Computed values

compound  symmetry  case  method  remark  result  lab value
zinc-blende CuCl  F-43m  -2% uniaxial strain parallel to [001]  MACE-MPA-0 (machine-learned potential)  -  strain-induced change in total energy 0.401 meV atom⁻¹; uniaxial stress (tension positive) -0.312 GPa  -
LaYSc2O6  P-6m2  +2% uniaxial strain parallel to [1-100]  DFT (PBE)  -  average transverse strain -0.676 %  -
B2Nb2SO7  Cm  -3% isotropic strain within the (010) plane  PBE0@PBE  -  computed VBM–CBM gap 3.19 eV  -
Ba2HfO4  I4/mmm  -  DFT (PBEsol)  -  cell volume per atom 16.5 Å³ per atom  -
GaS  R-3m  +2.4% biaxial strain in the (0001) plane, other dimensions held  PBE+D3(BJ)  without LO-TO splitting  highest phonon wavenumber at q = 0 (without LO–TO splitting) 351 1/cm  GaS (3R rhombohedral R-3m): highest zone-centre phonon 362 cm⁻¹ (film, Raman)
ZrVNiSi2  I-4m2  -  DFT (PBEsol)  -  density 5.899 g/cm^3; mean nearest-neighbour distance 2.446 angstrom; a-axis lattice constant 3.752 angstrom; cell length c 10.28 angstrom; average distance from the Ni site to its 8 nearest neighbors 2.500 angstrom  -
ScInO3  R32  +2% isotropic strain within the (0001) plane  DFT (PBE)  -  cell volume per atom 12.9 Å³ per atom  -
NbWSe4  -  atomically thin sheet  DFT (PBEsol)  -  work function Φ 5.41 eV  -
Pb2YInSe5  Cmc21  -  DFT-LDA  -  average electron effective mass 0.25 mₑ  -
AgWO3  Pm-3m  -  r2SCAN meta-GGA  -  DOS near EF (about ±0.2 eV) 0.216 states/eV per atom  -
PbSnBr2I2  Pm  +0.8% isotropic strain within the (001) plane  rev-vdW-DF2  -  maximum distance from Sn to its first-shell neighbors 3.236 angstrom; (001) out-of-plane strain -0.825 %  -
WSnS3Se  P3m1  -  vdW-DF-C09  doubtful: it includes the strain energy of another functional's geometry  formation energy per atom -0.58 eV/atom  -
GeCO4  P4/nbm  -  r2SCAN meta-GGA  doubtful  DOS near EF (about ±0.4 eV) 0.245 states/eV per atom  -
Mg3Zn5S8  Pm  +2% biaxial strain in the (100) plane  HSE06@PBE  -  computed VBM–CBM gap 3.33 eV  -
Hf5NbCN5  P3m1  at 8 GPa  PET-OMat-S (machine-learned potential)  -  cell volume per atom 11.4 Å³ per atom  -
CrCS  Pmn21  -0.8% isotropic strain within the (001) plane  SCAN  -  DOS near EF (about ±0.2 eV) 0.621 states/eV per atom; strain-induced change in total energy 0.895 meV atom⁻¹; mean in-plane stress (negative in compression) -1.656 GPa  -